[MACE-MPA-0 (machine-learned potential)] Nb2RuCo (P4/mmm, #123) (remark: not the ground state): elastic tensor component C44 = 48.68 GPa, polycrystalline Poisson's ratio ν (Hill average) = 0.398, speed of sound (longitudinal, polycrystalline) = 5.270 km/s, polycrystalline transverse sound velocity = 2.168 km/s, Debye temperature ΘD from the average sound velocity = 293.9 K
[HSE06@PBE] ordered GeS0.5Se0.5 (P2_1/m, #11), -0.75% axial strain in the [010] direction: calculated Eg^dir = 1.588 eV; vs measured: unstrained GeS0.5Se0.5 (alloy, Pnma): smallest direct gap 1.38 eV (polarised absorption and photoreflectance)
[PET-MAD-S 1.6 (machine-learned potential)] Sb2Te3, sheet: average two-dimensional elastic modulus E2D = 44.35 N/m
[r²SCAN] Pb3HfNb2O9 (Cmmm, #65), (001) plane strained biaxially by -0.5%: unit cell dimension a = 5.750 Å, unit-cell parameter b = 17.20 Å, lattice parameter c = 4.092 Å, ρ = 9.275 g/cm3, average nearest-neighbour interatomic distance = 2.188 Å, shortest bond length from Nb to its first coordination sphere = 1.999 Å
[B3LYP] cubic PbTiO3: calculated Eg^dir = 3.129 eV
[r²SCAN] VNb (P2_1/m, #11): DOS within ~0.2 eV of EF = 1.469 states/eV per atom, average vF = 3.289 10⁵ m/s
[PBE] LiNi (Pm-3m): E_f = 0.16 eV per atom
[MACE-MPA-0 (machine-learned potential)] NiCuAl2 (P4/mmm, #123), (001) plane strained biaxially by +1.2%: E_strain = 0.943 meV per atom, avg. in-plane stress (+ = tension) = 1.035 GPa
[PBEsol] Ag2Au2SSe (Amm2) (remark: doubtful: it includes the strain energy of another functional's geometry): E_f = 0.10 eV per atom
[PBE] Hf2ZrTiN4 (Cmmm, #65): DOS within ~0.2 eV of EF = 0.369 states/eV per atom
[r²SCAN] KInHf2O6 (P4/mmm, #123): unit cell dimension a = 4.067 Å, lattice parameter c = 8.087 Å, ρ = 7.533 g/cm3, average nearest-neighbour interatomic distance = 2.177 Å, shortest bond length from In to its first coordination sphere = 2.651 Å, longest In–X distance (X = first-shell neighbor) = 2.876 Å
[PBE] Pb2SnTiO6 (P4/mmm, #123): electron effective mass m* = 0.74 mₑ
[r²SCAN] face-centered cubic Ru: B0 = 333 GPa; vs measured: Ru (P63/mmc): bulk modulus 320.8 GPa (298 K, isothermal)
[PBE] CaLaAuSi3 (Amm2, #38): calculated bandgap energy = 0.00 eV
[r²SCAN] antifluorite Mg2Sn (Fm-3m): unit cell dimension a = 6.751 Å, ρ = 3.613 g/cm3, average nearest-neighbour interatomic distance = 2.923 Å, shortest bond length from Mg to its first coordination sphere = 2.923 Å, longest Mg–X distance (X = first-shell neighbor) = 2.923 Å; vs measured: a = 6.76 Å (cF12), density 3.53 g/cm³ (298 K)
[HSE06] GeSb2Te4, two-dimensional crystal (remark: doubtful): ionization energy = 5.40 eV
[MACE-MPA-0 (machine-learned potential)] spinel CoCr2O4 (Fd-3m), -2.4% biaxial strain in the (001) plane: E_strain = 8.917 meV per atom, avg. in-plane stress (+ = tension) = -5.697 GPa
[r²SCAN] MgPbHfTiO6 (F-43m, #216): average volume per atom = 12.6 Å³ per atom
[SevenNet-l3i5 (machine-learned potential)] SiGe3S8 (C2) (remark: without LO-TO splitting): top zone-centre optical mode = 519 cm^-1
[PBE] GeSnSe4, sheet (remark: doubtful: the gap is so narrow that the bands may be inverted): electron effective mass m* = 0.37 mₑ
[PBEsol] NaAgH2O2 (Pma2): average volume per atom = 10.2 Å³ per atom
[r²SCAN] HfTi2WO8 (Imm2): net magnetic moment μ = 0.17 μB/atom
[PET-OMat-S (machine-learned potential)] Ge3Sc2Se3Te3 (C2/m), +0.8% uniaxial strain along [001]: E_strain = 0.318 meV per atom, uniaxial stress (tension positive) = 0.492 GPa
[MACE-MPA-0 (machine-learned potential)] Mn2CoNi2 (I4mm, #107): lowest ω_opt(Γ) (< 0 if imaginary) = 99.34 cm^-1
[PBEsol] Al6Se7 (P21/m): E_f = -0.64 eV per atom
[PBEsol] Co2NiCu2Al5 (P4mm, #99), (001) plane strained biaxially by +1.5%: calculated bandgap energy = 0.00 eV
[PBE] Ga2PAs (C2), on the lattice of In2PAs (remark: without LO-TO splitting): top zone-centre optical mode = 258 cm^-1
[LDA] SnSiGe2O8 (P2/m, #10): average volume per atom = 9.3 Å³ per atom
[PBE0@PBE] ordered HfS1.4Se0.6 (P3m1, #156): calculated Eg^dir = 2.524 eV
[revPBE] Hf2N2S (P63/mmc) (remark: without LO-TO splitting): top zone-centre optical mode = 614 cm^-1
[LDA] B2 NiZn: average volume per atom = 11.1 Å³ per atom; vs measured: volume 12.30 Å³/atom (diffraction)
[PET-MAD-S 1.6+D3(BJ) (machine-learned potential)] Ga10P8SbAs (Pm): E_f = -0.45 eV per atom